DFT results

Ta₃GeN (space group Cmcm)
functional: PBEsol
volume per atom: 14.1 Å^3/atom

Ti₂Mo₃ (space group R3̄m)
functional: LDA
volume per atom: 15.0 Å^3/atom

C₄H₈N₁₀O₈ (space group P1̄)
functional: PET-MAD-S 1.6+D3(BJ) (machine-learned potential)
volume per atom: 9.5 Å^3/atom
measured: volume = 9.79 Å³/atom (296 K, diffraction)

Rb2AgBiBr6 (space group Fm-3m)
functional: r²SCAN
volume per atom: 35.9 Å^3/atom

MoPtAu (space group Cmmm)
functional: PET-OMat-S (machine-learned potential)
volume per atom: 16.2 Å^3/atom

Fe3GaN (space group Cmcm), +1.5% biaxial strain in the (001) plane
functional: r²SCAN
volume per atom: 11.1 Å^3/atom

Mo₂WVSe₅Te₃ (space group Pm), at 4.5 GPa
functional: r²SCAN+D3(BJ)
volume per atom: 20.5 Å^3/atom

V₅Cu (space group P4/mmm)
functional: PBEsol
volume per atom: 12.8 Å^3/atom